W3Re (Immm)
functional: LDA
calculated band gap: 0.00 eV
expt.: W3Re (A15, Pm-3n): band gap = 0 eV (a metal, no gap)

TiO2 (P42/nmc)
functional: PBE
formation energy from the elements: -2.89 eV/atom
expt.: TiO2 (rutile, P42/mnm): formation enthalpy = -912 kJ/mol (298 K)

tetragonal intermetallic Ni12CdAl3 (No. 123)
functional: PBE
total magnetic moment per atom: 0.20 Bohr magnetons per atom

cotunnite-type SrH2
functional: PW91
formation energy from the elements: -0.70 eV/atom
expt.: formation enthalpy = -42.3 kcal/mol (distorted PbCl2 type)

BiSb3S6 (R3m)
functional: PET-OMAD-S+D3(BJ) (machine-learned potential)
compression modulus: 47 GPa

cubic CoRh2O4 (cobalt rhodium oxide) (No. 227), under biaxial strain of +1% in the (001) plane
functional: r²SCAN
remark: doubtful
direction-averaged hole mass mh (harmonic mean): 1.296 m_e

rutile SnO2, under biaxial strain of +1.2% in the (110) plane
functional: PET-MAD-S 1.6 (machine-learned potential)
energy relative to the unstrained structure: 5.409 meV/atom
half-trace of the in-plane stress tensor (compression negative): 5.919 GPa

CdSe (cadmium selenide), sheet
functional: PBEsol
E_vac − E_VBM: 5.08 eV

Co3S4 (Fd-3m), -0.75% biaxial strain in the (110) plane
functional: PBE
mean atomic volume: 14.2 Å^3/atom
expt.: unstrained Co3S4 (Fd-3m): volume = 14.84 Å³/atom (diffraction)

Sc2CN (P4/mmm)
functional: PBE
remark: without LO-TO splitting
highest Γ-point phonon frequency: 505 1/cm

NaSb (P21/c)
functional: PBE
mean atomic volume: 30.4 Å^3/atom
expt.: volume = 29.80 Å³/atom (diffraction)

rhombohedral GaTe (gallium telluride) (No. 160)
functional: LDA
mean atomic volume: 29.2 Å^3/atom
expt.: GaTe (C2/m): volume = 29.94 Å³/atom (diffraction)